DFT results

At the DFT-HSE06 level, wurtzite magnesium selenide in No. 186 shows a computed band gap of 3.64 eV. Experimentally, MgSe (zinc blende, F-43m) has a band gap of 4.05 eV (300 K).
According to DD-r2SCANH, distrontium stannate in No. 11 (cell parameters taken from Sr2GeO4) has a computed band gap of 5.94 eV. As measured, unstrained Sr2SnO4 (Cmce) has an optical gap of 4.6 eV (roughly, at an unstated temperature, by optical absorption).